Calculated properties

Formula, Symmetry, Case, experimental value, Method, Remark, Result
EuCa6, R-3, "+2.4% biaxial strain in the (0001) plane, other dimensions held", -, HSE06, -, net magnetic moment μ 1.2 μ_B/atom
Hf2CN, C2/m, -, -, PET-OMAD-S (machine-learned potential), -, ΔEf -1.6 eV atom⁻¹
RuPtNiAl, F-43m, -, -, MACE-MPA-0 (machine-learned potential), -, average volume per atom 14 Å^3/atom
In3AuAl3Ge2, P-62m, -, -, MS-PBEl, -, ΔEf -0.1 eV atom⁻¹
NiAu2CuIn2, P3m1, -, -, r²SCAN, -, calculated E_gap 0.0 eV
C9H8INO2S, P-1, at 3 GPa, "C9H8INO2S (P-1) at ambient pressure: volume = 12.69 Å³/atom (298 K, diffraction)", r²SCAN+D3(BJ), -, average volume per atom 10 Å^3/atom
SrCaLa2Ag2S6, Pm, -, -, MACE-MPA-0 (machine-learned potential), -, bulk modulus B 51 GPa
TaNbAsBi, Cm, -, -, LAK, -, "near-Fermi-level density of states (DOS, window half-width ≈ 0.2 eV) 0.221 states/eV per atom"
InGa2BN4, P-4m2, -, -, WC, doubtful: it includes the strain energy of another functional's geometry, ΔEf -0.2 eV atom⁻¹
In2TeS, Ima2, +2.4% biaxial strain in the (001) plane, -, PBEsol, -, average volume per atom 29 Å^3/atom
InSeI (indium selenide iodide), P3m1, -, -, MS2, -, me* 0.48 mₑ
C6Cl6, P21/c, -, -, HSE06+D3, -, calculated E_gap 4.6 eV
Co5Al, P-62m, -1% biaxial strain in the (0001) plane, -, MS-PBEl, -, "near-Fermi-level density of states (DOS, window half-width ≈ 0.2 eV) 0.829 states/eV per atom; near-EF spin polarization -55.13 %; highest spin moment of any atom 1.647 Bohr magnetons"
Co6Zn3Al2Ga, Cmmm, -, -, PBEsol, without LO-TO splitting, highest Γ-point phonon frequency 372 cm⁻¹
Sn3Ga, Pm-3m, -, -, HSE06, -, "near-Fermi-level density of states (DOS, window half-width ≈ 0.2 eV) 0.492 states/eV per atom; second-order elastic constant C11 45.06 GPa; second-order elastic constant C12 53.00 GPa; second-order elastic constant C44 10.28 GPa"
In3AlN4, Cm, -, -, GFN1-xTB (tight binding), -, average volume per atom 16 Å^3/atom
CaPbTl2Se2Cl2, R3m, -, -, LDA, doubtful: it includes the strain energy of another functional's geometry, ΔEf -1.2 eV atom⁻¹
EuTcGe, Pnma, -, -, PBE+U, -, a-axis lattice constant 7.685 Å; cell length b 4.448 Å; lattice parameter c 7.258 Å
RbRhS2, R3m, on the lattice of CsRhS2, -, r²SCAN, -, bulk modulus B 52 GPa
RbKCl2F12, R-3, +2% biaxial strain in the (11-20) plane, -, r²SCAN, -, E_strain 0.415 meV per atom; half-trace of the in-plane stress tensor (compression negative) 0.768 GPa
FeCoMnNi, P2/m, on the lattice of FeCoPtNi, -, r²SCAN, -, "near-Fermi-level density of states (DOS, window half-width ≈ 0.2 eV) 0.798 states/eV per atom; average band velocity magnitude at EF 3.049 10⁵ m/s; near-EF spin polarization -62.84 %; highest spin moment of any atom 3.594 Bohr magnetons"
TaC (tantalum(IV) carbide), P-62m, -3% biaxial strain in the (10-10) plane, unstrained TaC (Fm-3m): volume = 11.04 Å³/atom (diffraction), r²SCAN, -, average volume per atom 12 Å^3/atom
D022 VNi3, I4/mmm, -, -, r²SCAN, -, "near-Fermi-level density of states (DOS, window half-width ≈ 0.2 eV) 0.610 states/eV per atom; average band velocity magnitude at EF 2.922 10⁵ m/s"
WOs3, Pmmn, -, -, r²SCAN, -, average volume per atom 14 Å^3/atom
TaS2 (tantalum disulphide), -, "nanosheet, -1.2% uniaxial strain in its plane, at right angles to a shortest lattice vector", -, r²SCAN, -, "near-Fermi-level density of states (DOS, window half-width ≈ 0.2 eV) 0.755 states/eV per atom; E_strain 1.654 meV per atom; in-plane uniaxial stress (+ tensile, − compressive) -1.351 N/m"
Zr2PdAg3Al2, P3m1, -, -, MACE-MPA-0 (machine-learned potential), -, average volume per atom 19 Å^3/atom
FePt2Zn, P4/mmm, +1.2% biaxial strain in the (001) plane, -, PBEsol, doubtful, "E_MCA (positive: easy axis, negative: easy plane) -0.032 meV per atom; Ku -0.369 MJ/m³"
C31H16Br2N9, P-1, at 1.5 GPa, -, r²SCAN+D3(BJ), -, lowest optical phonon frequency at Γ (imaginary shown as negative) 19.00 cm⁻¹
V4ZnC2As, P-6m2, -1.5% uniaxial strain along [11-20], -, PET-MAD-S 1.6 (machine-learned potential), -, average volume per atom 12 Å^3/atom
Tl2ZnSnSe4, I-42m, -, -, LDA, -, average volume per atom 25 Å^3/atom
Zr2Nb2Ge3, C2/m, +0.75% biaxial strain in the (001) plane, -, SevenNet-0 (machine-learned potential), -, average volume per atom 19 Å^3/atom
Ni2AlB2, Cmmm, -, -, WC, -, calculated E_gap 0.0 eV